formula  space group  system  experiment  method  remark  result
YAu2Si2  I4/mmm  -  -  MS2  doubtful: it includes the strain energy of another functional's geometry  ΔE$_{f}$ -0.53 eV per atom
ZrTaF$_{6}$  Fm-3m  -  -  DFT (r2SCAN)  -  density of states within about 0.2 eV of the Fermi energy 0.861 states/eV per atom
gamma-Si$_{3}$N$_{4}$  Fd-3m  -  Si3N4 (P63/m): volume = 10.40 Å³/atom (295 K, diffraction)  DFT-LDA  -  mean atomic volume 8.1 Å^3/atom
ZrTiSe$_{4}$  -  sheet  -  DFT-LDA  -  lowest Γ-point phonon frequency excluding acoustic modes (imaginary reported as negative) 50.98 cm^-1
Li$_{2}$CuS$_{2}$  P-4m2  P-4m2 order with 100% unlike pairs  -  PET-OMAD-S (machine-learned potential)  -  relative energy taking the P-4m2 atomic ordering with 67% unlike-species pairs as zero 50.16 meV per atom
CdO  F-43m  +0.75% biaxial strain in the (001) plane  -  DFT (PBEsol)  -  lowest Γ-point phonon frequency excluding acoustic modes (imaginary reported as negative) 328.2 cm^-1
LaTi$_{2}$SbO$_{6}$  Cm  -  -  DFT (r2SCAN)  doubtful: it includes the strain energy of another functional's geometry  ΔE$_{f}$ -2.86 eV per atom
cubic Laves phase ZrFe$_{2}$  -  -2.25% uniaxial strain along [110]  unstrained ZrFe2 (Fd-3m): volume = 14.83 Å³/atom (diffraction)  MACE-MPA-0 (machine-learned potential)  -  mean atomic volume 14.6 Å^3/atom
W3MoO12  P4  -  -  DFT (PBE)  -  mean atomic volume 13.8 Å^3/atom
WO2  P42/mnm  on the lattice of HfO2  -  DFT (PBEsol)  -  calculated band gap 0.00 eV
simple cubic Bi  Pm-3m  at 3 GPa  -  PBE+SOC  -  density of states within about 0.2 eV of the Fermi energy 0.574 states/eV per atom; ⟨v$_{F}$⟩ 12.38 10⁵ m/s
GaSb  P63mc  on the lattice of InSb  unstrained GaSb (F-43m): Poisson's ratio = 0.248 (isotropic average of measured elastic constants), longitudinal speed of sound = 4.26 km/s (298 K), transverse speed of sound = 2.52 km/s, Debye temperature = 269 K  DFT (PBEsol)  doubtful  elastic tensor component C$_{44}$ 19.16 GPa; Poisson's ratio (Hill) 0.053; polycrystalline P-wave velocity 3.175 km s⁻¹; polycrystalline shear wave velocity 2.181 km s⁻¹; Debye temperature Θ$_{D}$ from the average sound velocity 216.8 K
Cd$_{2}$Bi$_{2}$S$_{4}$IBr  Cm  +1.2% biaxial strain in the (001) plane  -  DFT (PBEsol)  -  mean atomic volume 25.5 Å^3/atom
InGa$_{3}$PAs$_{3}$  Pm  -0.75% uniaxial strain along [010]  -  DFT-LDA  doubtful: the gap is so narrow that the bands may be crossed or inverted  calculated band gap 0.03 eV
rutile MgF$_{2}$  -  -  -  DFT (r2SCAN)  -  CBM effective mass 0.53 mₑ
As$_{2}$S$_{3}$  P-1  -1.5% uniaxial strain along [100]  unstrained As2S3 (phase not stated): smallest direct gap = 2.8 eV (single crystal, absorption)  HSE06@PBE  -  calculated smallest valence-to-conduction band gap at the same k-point 2.675 eV
B$_{4}$N$_{3}$P  Amm2  -  -  vdW-DF2  -  lowest Γ-point phonon frequency excluding acoustic modes (imaginary reported as negative) 317.1 cm^-1
W$_{3}$TaS$_{4}$Se$_{4}$  P3m1  +0.8% biaxial strain in the (0001) plane  -  PBE+D3(BJ)  -  unit-cell edge length a 3.278 Å; unit-cell parameter c 24.75 Å; density 8.483 g/cc; ⟨d$_{NN}$⟩ 2.481 Å; min. S–1NN distance 2.425 Å; d$_{max}$ from S to its first coordination shell 2.447 Å
A15 Mo$_{3}$Ga  Pm-3n  -1.5% uniaxial strain along [001]  unstrained Mo3Ga (Pm-3n): volume = 15.05 Å³/atom (2 K, diffraction)  DFT (PBE)  -  mean atomic volume 15.2 Å^3/atom
NaAuSe  P4/nmm  -  -  PET-OMat-S (machine-learned potential)  -  Voigt–Reuss–Hill shear modulus 9.16 GPa; Hill-averaged Young's modulus 25.36 GPa; elastic tensor component C$_{11}$ 44.25 GPa; elastic tensor component C$_{12}$ 37.83 GPa; elastic tensor component C$_{13}$ 27.14 GPa; elastic tensor component C$_{33}$ 55.91 GPa
Y$_{2}$V$_{2}$O$_{7}$  Fd-3m  -  -  DFT (r2SCAN)  -  largest local magnetic moment (spin contribution) 1.030 μ_B
Sb2PCl2I  -  sheet  -  DFT (PBEsol)  -  ⟨d$_{NN}$⟩ 2.642 Å; out-of-plane distance between the outermost atoms 8.222 Å; unit-cell edge length a 3.937 Å; b-axis lattice constant 8.451 Å; mean distance between the Sb site and its first-shell neighbors 2.939 Å
orthorhombic RbMnPtF5  Imma  -  -  PBE+U  -  net magnetic moment μ 0.00 μB/atom
MnFeP  P4/nmm  -  -  DFT (PBEsol)  -  ΔE$_{f}$ -0.59 eV per atom